Calculated properties

3R-tungsten disulfide, uniaxial strain ∥ [112̄0]: -1.6% by PBE+D3(BJ) → calculated smallest direct gap 2.019 eV; vs measured: unstrained WS2 (3R, R3m): smallest direct gap 2.06 eV (77 K, A exciton transition energy, exciton binding not added)
Hf3ZrO8 (P-4m2) by TPSS (remark: doubtful: it includes the strain energy of another functional's geometry) → formation energy -3.55 eV per atom
Pb4FeRuTa2O12 (I4/mmm), -3% uniaxial strain along [100], other dimensions held by MACE-MPA-0 (machine-learned potential) → energy relative to the unstrained cell 10.55 meV/atom, uniaxial stress, positive in tension -8.772 GPa
monoclinic MgO₄Zn₃ (No. 8), (100) in-plane biaxial strain of +2.4% by HSE06@PBE → calculated smallest direct gap 3.073 eV; vs measured: MgO4Zn3 (alloy, P63mc): band gap 3.83 eV (film, optical absorption)
rock-salt CsCl (Fm-3m) by PBE → mean electronic relative permittivity 2.367, long-wavelength refractive index (mean over directions) 1.539, birefringence (extraordinary less ordinary index) 0.000; vs measured: refractive index 1.534 (B1, at 589 nm, high-temperature form); CsCl (Pm-3m): electronic permittivity 2.6 (square of refractive index)
tetragonal tungsten disilicide (No. 139), (001) in-plane biaxial strain of -3.6% by WC (remark: doubtful: differences from other cells or methods may come from unequal k-meshes, smearings or other settings; without LO-TO splitting) → highest zone-center phonon 444 cm⁻¹; vs measured: WSi2 (I4/mmm): highest zone-centre phonon 450 cm⁻¹ (film, Raman scattering)
orthorhombic Fe₂NiPt (No. 65) by LDA → formation energy -0.07 eV per atom
CdTe (cadmium telluride) by PET-MAD-S 1.6 (machine-learned potential) → volume 35.2 Å³ per atom; vs measured: volume 34.01 Å³/atom (diffraction)
AlTaO4 (P-4m2) by GW (G0W0@PBE) → calculated smallest direct gap 4.636 eV
2H-lead iodide, (0001) in-plane biaxial strain of -3% by PBE0 → calculated smallest direct gap 3.604 eV; vs measured: unstrained PbI2 (P-3m1): band gap 2.4 eV (approximate)
Cu2BiGaO4 (P-3m1) by PBEsol → hole mass (harmonic mean over directions) 1.821 m_e, shear modulus (Hill average) 25.93 GPa, Young's modulus (Hill average) 72.36 GPa, elastic constant C11 118.5 GPa, elastic constant C12 75.41 GPa
orthorhombic GeSn (No. 44) by PBEsol → volume 28.6 Å³ per atom